Simulation summary

monoclinic HgS2Se2Zn3 [C2, No. 5]
functional: LDA+U
remark: doubtful: it includes the strain energy of another functional's geometry
mixing energy relative to Hg2SSe and Zn2SSe in the I-42d structure: 8.994 meV atom⁻¹

zinc blende HgTe
functional: r2SCAN
remark: without LO-TO splitting
maximum zone-center phonon frequency (no LO-TO splitting): 100 cm^-1
experiment: HgTe (zinc blende, F-43m): highest zone-centre phonon 116 cm⁻¹ (film, 1.5 K, resonant Raman scattering)

tetragonal Li2RuSc3 [P4/mmm, No. 123]
functional: r²SCAN+rVV10
remark: doubtful
total magnetic moment per atom: 0.16 μ_B/atom

orthorhombic GeHf2O8Zr [C222, No. 21]
functional: r2SCAN
mass density: 6.828 g/cm3
average nearest-neighbor distance: 1.974 Å
cell parameter a: 5.528 Å
b: 10.30 Å
lattice constant c: 5.544 Å
mean bond length between the Zr site and its 6 nearest neighbours: 2.087 Å

monoclinic Au2Ba4OS7Sr [Cm, No. 8], +3% biaxial strain in the (100) plane
functional: HSE06
computed minimum direct energy gap: 1.137 eV

orthorhombic Ba2S4SrZn [Cmmm, No. 65]
functional: r2SCAN
m_e*: 0.27 mₑ

rhombohedral InKO2 [R-3m, No. 166]
functional: B3LYP
average volume per atom: 14.9 Å3/atom

HfTi2Au2NiAl3 [Amm2]
functional: r2SCAN
average volume per atom: 16.3 Å3/atom

cubic Ar [Pm-3n, No. 223]
functional: vdW-DF2
remark: doubtful: the pseudopotential, basis or grid may have caused an error; without LO-TO splitting
maximum zone-center phonon frequency (no LO-TO splitting): 112 cm^-1

triclinic BrCl2Ga [P1, No. 1]
functional: HSE06+D3
remark: without LO-TO splitting
maximum zone-center phonon frequency (no LO-TO splitting): 301 cm^-1

trigonal BaO8SSeSr [P3m1, No. 156], +0.5% biaxial strain in the (10-10) plane
functional: PET-OMAD-S (machine-learned potential)
strain energy per atom: -0.459 meV atom⁻¹
mean in-plane normal stress in the tension-positive convention: 0.411 GPa

hexagonal BaCaHP [P63mc, No. 186]
functional: rev-vdW-DF2
lowest q = 0 optical phonon frequency ν_opt (minus sign if imaginary): 60.90 cm^-1

rhombohedral BrF2K [R-3m, No. 166]
functional: r2SCAN
computed band gap: 3.05 eV

monoclinic NbSe8TaY2 [C2, No. 5]
functional: PBEsol
average volume per atom: 23.9 Å3/atom

delafossite YCuO2 [R-3m], +1.6% biaxial strain in the (0001) plane
functional: WC
strain energy per atom: 4.478 meV atom⁻¹
mean in-plane normal stress in the tension-positive convention: 2.885 GPa

tetragonal AuIn2Zr [P4/mmm, No. 123]
functional: HSE06
computed band gap: 0.00 eV